- GaSc₃N₃As (P3m1): DFT-r2SCAN formation energy per atom -1.19 eV/atom
- RuN3O3I (P63mc), on the lattice of RuN3O3Br: HSE06+D3 (remark: doubtful) hole effective mass (harmonic mean over directions) 2.765 m_0
- PdAgBr₆ (C2/m): rev-vdW-DF2 formation energy per atom -0.44 eV/atom
- MgSc₂Sn₂ (P4/mbm): DFT-r2SCAN volume 23.3 A^3/atom
- FeNiAl₂ (P4/mmm): DFT-HSE06 (remark: without LO-TO splitting) ω_max(Γ) 428 1/cm
- Cu2CdSiTe4 (Aem2): DFT-PBEsol median optical transition energy E_med 2.749 eV, total energy with respect to the I4̄2m-ordered phase 21.89 meV atom⁻¹
- Zr₂CrWN₄ (C2/m), on the lattice of Zr2TiWN4: DFT-r2SCAN DOS within ~0.2 eV of EF 0.301 states/eV per atom, spin polarization near the Fermi level -2.47 %, largest local spin magnetic moment μ_spin 2.719 μ_B
- BaAg₂InSe₄ (I4̄2m): DFT-PBEsol elastic tensor component C33 49.54 GPa, elastic tensor component C44 13.73 GPa, Poisson's ratio (Voigt–Reuss–Hill average) 0.335, longitudinal acoustic velocity (polycrystalline average) 3.380 km/s, transverse sound velocity vt of the polycrystalline aggregate 1.685 km/s, ΘD (elastic) 189.4 K
- 2H-GaP, +3.38% shear strain between [1-100] and [11-20]: DFT-r2SCAN average electron effective mass 0.33 m_0; vs measured: GaP (F-43m): electron mass = 0.25 m_e (n-type, cyclotron mass, B along [100], pulsed-field cyclotron resonance)
- ordered Zr₀.₇₅Hf₀.₂₅Se₀.₅Te₁.₅ (P2/m), +1.2% biaxial strain in the (010) plane: rev-vdW-DF2 DOS within ~0.4 eV of EF 0.300 states/eV per atom, total energy per atom referenced to zero strain 1.643 meV atom⁻¹, mean in-plane stress σ∥ (positive = tensile) 0.700 GPa
- ordered InAs₀.₂₅Sb₀.₇₅ (I4̄2m): PET-OMat-S (machine-learned potential) B0 38 GPa
- BiFeO3 (P4mm): B3PW91 (remark: doubtful: the step to a band edge, which was taken from another method's bands, may not hold here) computed band gap 3.56 eV
- Ir₂Cu₃Al₃ (P3m1), +0.5% biaxial strain in the (0001) plane: revTPSS DOS within ~0.2 eV of EF 0.329 states/eV per atom
- hcp Ta (P6₃/mmc): DFT-PBEsol computed band gap 0.00 eV; vs measured: Ta (Im-3m): band gap = 0 eV (a metal, no gap)
- Hf3Zr3PtNi (R3): HSE12s+SOC volume 19.6 A^3/atom
- TiFe₅ (F4̄3m): DFT-PBEsol (remark: without LO-TO splitting) ω_max(Γ) 455 1/cm
- TiIr₄Ge₃ (I4/mmm): BEEF-vdW DOS within ~0.2 eV of EF 0.887 states/eV per atom
- In₆P₃AsSb₂ (P3m1), +2% uniaxial strain along [0001]: PET-OMat-S (machine-learned potential) volume 30.5 A^3/atom
- CaLaLiIn (F-43m): DFT-r2SCAN DOS within ~0.4 eV of EF 0.592 states/eV per atom
- MoPt₅Cu₄ (P4/mmm): SevenNet-0 (machine-learned potential) formation energy per atom -0.23 eV/atom
- Cr3Si-type Mo₃Si, -4.5% uniaxial strain along [001]: PET-OMAD-S (machine-learned potential) total energy per atom referenced to zero strain 44.62 meV atom⁻¹, stress along the uniaxial loading direction (positive for tension) -23.01 GPa
- Ba₂Pt₂Pd₂P₃ (I4̄m2): DFT-r2SCAN B0 107 GPa
- Fe₆Cu₃PdNi₂ (P4/mmm): PBEsol+DMFT largest local d moment surviving at long times in the paramagnet 2.359 μ_B, maximum short-time (τ = 0) d-shell moment 2.643 μ_B
- Co5GaC2 (Immm), -0.5% biaxial strain in the (001) plane: PBEsol+DMFT largest local d moment surviving at long times in the paramagnet 0.494 μ_B, maximum short-time (τ = 0) d-shell moment 1.522 μ_B, quasiparticle mass renormalization 1.546